Computed values

CsSnH (Ama2) / DD-r2SCANH / calculated minimum direct band gap 1.480 eV
CdI2-type SiS2 / B3LYP / calculated minimum direct band gap 3.442 eV
GaSnSe3 (P-31m), +1.5% biaxial strain in the (0001) plane, other dimensions held / HSE06+D3(BJ) / calculated minimum direct band gap 1.055 eV / total energy per atom referenced to zero strain 5.172 meV per atom / average in-plane stress (tensile positive) 2.240 GPa
Cd2HgZnSe4 (P3m1) / DD-RSH-CAM / calculated minimum direct band gap 1.345 eV
K2TeBr6 (I4/m), cell parameters taken from Rb2TeBr6 / GW (G₀W₀@r2SCAN) / calculated minimum direct band gap 4.160 eV
Rb2GaH5 (I4mm) / DFT-HSE06 / calculated minimum direct band gap 2.516 eV / harmonic average of the effective mass of holes over crystal directions 1.038 m_0
Ag2Cu2TiTe4 (I-42m) / DFT-HSE06 / calculated minimum direct band gap 1.790 eV
2H-BaNiO3 (P63/mmc), +1% biaxial strain in the (0001) plane / r2SCAN50 / calculated minimum direct band gap 6.176 eV
CdHg3Te4 (I-42m), cell parameters taken from MgHg3Te4 / HSE12 / calculated minimum direct band gap 0.555 eV
Sr2SnI6 (C2/m) / LDA (VWN) / calculated minimum direct band gap 2.446 eV
Cs2RbAsF6 (Fm-3m), +0.8% uniaxial strain along [110] / DFT-HSE06 / calculated minimum direct band gap 5.836 eV / total energy per atom referenced to zero strain 0.099 meV per atom / σ_uniaxial (tensile > 0) 0.184 GPa
AlAsO4 (F-43m) / DFT-HSE06 / calculated minimum direct band gap 6.184 eV
MgCd2S2Se (Imm2), at 3 GPa / DFT-HSE06 / calculated minimum direct band gap 2.542 eV
Cd4SeTe3 (Pm), -1% isotropic strain within the (001) plane / TPSSh / calculated minimum direct band gap 1.248 eV
rutile GeO2 (P42/mnm) / DFT-HSE06 / calculated minimum direct band gap 3.849 eV [expt.: band gap 4.68 eV (rutile, 10 K, optical absorption)]
MgPb4Se5 (R3m) / DFT-r2SCAN / calculated minimum direct band gap 1.307 eV
CdHg3Se2Te2 (Cmm2), cell parameters taken from MgHg3Se2Te2 / DFT-HSE06 / calculated minimum direct band gap 0.198 eV
CaN2Cl2 (C2/m) / GW (G₀W₀@PBEsol) / calculated minimum direct band gap 9.619 eV
MgZnO2 (R3m), +3.6% biaxial strain parallel to (10-10), zero out-of-plane strain / DFT-r2SCAN / calculated minimum direct band gap 1.952 eV [expt.: MgZnO2 (alloy, P63mc): band gap 4.5 eV (film)]
TiPdPb (F-43m) / r2SCANh / calculated minimum direct band gap 1.598 eV
GaSb3Se4Te2 (R3m) / DFT-HSE06 (remark: doubtful) / calculated minimum direct band gap 0.662 eV
RbBa2TaO5 (Immm), +1.6% isotropic strain within the (010) plane / GW (G₀W₀@HSE06) / calculated minimum direct band gap 4.957 eV
Ga2SiS (I-42d), +1% uniaxial strain along [100] / DFT-HSE06 / calculated minimum direct band gap 2.146 eV / total energy per atom referenced to zero strain 0.475 meV per atom / σ_uniaxial (tensile > 0) 0.708 GPa
Na2La4Ta2S11O (P1), at 4.5 GPa / DFT-HSE06 / calculated minimum direct band gap 2.290 eV
ScAs3Se6 (R3m), cell parameters taken from ScSb3Se6 / mBEEF / calculated minimum direct band gap 0.902 eV
ZrS3 (P21/m), +1% uniaxial deformation along [100] / r2SCAN+D3(BJ) / calculated minimum direct band gap 1.535 eV [expt.: unstrained ZrS3 (ZrSe3 type, P21/m): smallest direct gap 2.57 eV (single crystal, E perpendicular to b, optical absorption)]
Pt2SeS (Fmmm), -0.75% uniaxial deformation along [100] / DFT-r2SCAN / calculated minimum direct band gap 0.502 eV
Hg2Mg4SeTe5 (P3m1), -1.6% uniaxial deformation along [11-20] / r2SCANh / calculated minimum direct band gap 0.718 eV
GePb2Te3 (P-3m1) / HLE17 / calculated minimum direct band gap 1.152 eV
ScAgTe2 (P-421m) / DFT-HSE06 / calculated minimum direct band gap 1.090 eV
Li2MgGeTe4 (I-4), +2% isotropic strain within the (001) plane / DFT-PBEsol / calculated minimum direct band gap 1.325 eV
ZrAuGa (F-43m), +1.5% axial strain along [001] at fixed cross-section / rMGGAC / calculated minimum direct band gap 0.642 eV